Simulation summary

| Formula | Space group | Case | Method | Result | observed |
|---|---|---|---|---|---|
| LiTiPtIn | F-43m | - | r2SCAN | formation enthalpy -0.75 eV atom⁻¹ | - |
| CuCoBr4 | P-42c | - | r²SCAN+rVV10 | formation enthalpy -0.45 eV atom⁻¹ | - |
| Cr2V3Se6 | R3 | - | mBJ | theoretical difference between the lowest direct gap and the fundamental band gap in mBJ 0.01 eV | - |
| Ni2MnAl | I4/mmm | - | r2SCAN | V/N 12.0 A^3/atom | - |
| FeCrO3 | R3c | - | HSE06 | theoretical band-gap energy 3.35 eV | FeCrO3 (alloy, R-3c): band gap = 1.67 eV (diffuse reflectance at room temperature) |
| PbI2 | R-3m | - | PBE | density ρ 5.15 g/cm3; formation energy with respect to competing phases -674 meV/atom; atomization energy per atom 2.53 eV atom⁻¹ | PbI2 (P-3m1): density = 6.16 g/cm³ (specific gravity), cohesive energy = 2.02 eV per atom (heats of formation) |
| elpasolite Cs2NaLaCl6 | - | - | DD-r²SCANH with spin-orbit coupling | theoretical band-gap energy 8.52 eV | - |
| Pb2ZrVO6 | I4mm | gap: HSE06, wavelength: 589, thickness: 500 | an independent-particle absorption spectrum (r²SCAN+U, shifted to HSE06's gap) | theoretical blueshift of the optical absorption onset from the electronic band gap 0.16 eV; polarization anisotropy of the absorption onset 0.01 eV; linear absorption coefficient at a wavelength of 589 nm 0.00 per μm; theoretical maximum solar cell efficiency for a film 500 nm thick 1.1 %; real part of the complex refractive index at 589 nm 2.36; birefringence value (Δn) at λ = 589 nm 0.056 | - |
| Tl4(OCN)Cl3 | Cm | - | r2SCAN | formation enthalpy -0.89 eV atom⁻¹ | - |
| Cs2CrI4 | P4/mmm | - | r²SCAN+rVV10 | formation enthalpy -1.24 eV atom⁻¹ | - |
| Cr2O3 | C2/c | - | r²SCAN+U | maximum local magnetic moment 2.39 Bohr magnetons; J_s 0.00 T; E(lowest non-FM order) − E(FM) -63 meV per magnetic atom | Cr2O3 (corundum, R-3c): ordered moment = 2.76 μB (for Cr) |
| SrMgTiO4 | P2/c | - | r2SCAN | total magnetic moment per atom 0.00 μB/atom | - |